Task: estimate the HSE06 result for BaBeGeO₄ (space group P6₃, No. 173).
Answer: calculated band gap 5.8 eV

Q: What does r2SCAN give for ZnBeGe₂N₄ (space group I-4, No. 82)?
A: The calculated band gap is 2.9 eV.

Task: estimate the HSE06 result for chalcostibite copper antimony disulfide.
Answer: calculated band gap 1.6 eV
In experiments on it, the band gap is 1.5 eV (approximate).

Q: What does r2SCAN give for Mg₄Ir₇As₆ (space group Im-3m, No. 229)?
A: The calculated band gap is 0.0 eV.

Q: What does r2SCAN+rVV10 give for NaLa5S8 (space group I-4)?
A: The calculated band gap is 2.3 eV.

Q: What does r2SCAN+rVV10 give for CNS₂F₅ (space group P-1, No. 2)?
A: The calculated band gap is 3.5 eV.

Task: estimate the HSE06 result for KMg₃Ti₂Sb₃O₁₅ (space group P-3, No. 147).
Answer: calculated band gap 4.8 eV

Q: What does r2SCAN give for BaCaNi₃Ge₂ (space group Pmma, No. 51)?
A: The calculated band gap is 0.0 eV.

Task: estimate the HSE06 result for potassium cyanide (space group Pmmn, No. 59).
Answer: calculated band gap 6.9 eV

Task: estimate the HSE06 result for cadmium metaarsenate (space group P-31m, No. 162).
Answer: calculated band gap 4.2 eV

Q: What does r2SCAN give for neodymium iridate pyrochlore (remark: 4f levels left out)?
A: The calculated band gap is 0.0 eV.
Experimentally, it has a band gap of 0.04 eV (pyrochlore, 5 K, optical conductivity).

Q: What does r2SCAN+rVV10 give for Zr₂TiC₂ (space group P-3m1, No. 164)?
A: The calculated band gap is 0.0 eV.

Q: What does HSE06 give for cadmium silicon phosphide (space group Pca2₁, No. 29)?
A: The calculated band gap is 2.2 eV.
In experiments on CdSiP2 (chalcopyrite, I-42d), the band gap is 2.2 eV (0 K).

Q: What does r2SCAN give for ScGaO₃ (space group C2/m, No. 12)?
A: The calculated band gap is 4.1 eV.

Task: estimate the HSE06 result for K3Gd3O5NH (space group Cmc21).
Answer: calculated band gap 4.6 eV

Q: What does HSE06 give for Be2Si (space group Fm-3m)?
A: The calculated band gap is 0.0 eV.

Q: What does HSE06 give for LiCa2ICl4 (space group P-1)?
A: The calculated band gap is 6.1 eV.

Task: estimate the B3LYP result for Cu₁₂SnSi₅O₁₈ (space group P1, No. 1).
Answer: calculated band gap 2.5 eV

Q: What does HSE06 give for K₂CuAs (space group Cmcm, No. 63)?
A: The calculated band gap is 1.8 eV.

Q: What does r2SCAN give for Ta₄CN₃ (space group R3m, No. 160)?
A: The calculated band gap is 0.0 eV.

Q: What does HSE06+D3 give for tungsten sulfoselenide (space group P-3m1, No. 164)?
A: The calculated band gap is 1.1 eV.
As measured, WSeS (P3m1) has an optical gap of 1.84 eV (film, 1 layer, photoluminescence band centre).

Task: estimate the DD-RSH-CAM with spin-orbit coupling result for Rb12Zn17GeS24 (space group C2).
Answer: calculated band gap 3.7 eV

Q: What does HSE06 give for Be₂AlCN (space group P6₃cm, No. 185)?
A: The calculated band gap is 3.2 eV.

Q: What does HSE06 give for CrGeO5 (space group P4/n)?
A: The calculated band gap is 2.2 eV.

Q: What does HSEsol give for Ca₇Ag₁₆CdTe₁₆ (space group P-3m1, No. 164)?
A: The calculated band gap is 0.6 eV.

Task: estimate the HSE06 result for ScGaHfSe₄ (space group P2₁/m, No. 11).
Answer: calculated band gap 0.6 eV

Task: estimate the HSE06 result for eulytite (bismuth orthosilicate).
Answer: calculated band gap 5.4 eV
Measurements on Bi4Si3O12 (I-43d) find an optical gap of 4.35 eV (single crystal, transmission cut-off wavelength).

Q: What does HSE06 give for RbCa₂AsBr₂ (space group P-3m1, No. 164)?
A: The calculated band gap is 2.0 eV.

Q: What does r2SCANh give for La₁₆In₁₄SnRuO₄₈ (space group P-1, No. 2)?
A: The calculated band gap is 1.9 eV.

Q: What does HSE06 give for In₈W₇Se₂₂ (space group P-6, No. 174)?
A: The calculated band gap is 0.6 eV.

Q: What does HSE06 give for LiY7Cu16O32 (space group P1)?
A: The calculated band gap is 1.6 eV.

Q: What does r2SCAN+rVV10 give for RbNbSe₂ (space group R3m, No. 160)?
A: The calculated band gap is 0.8 eV.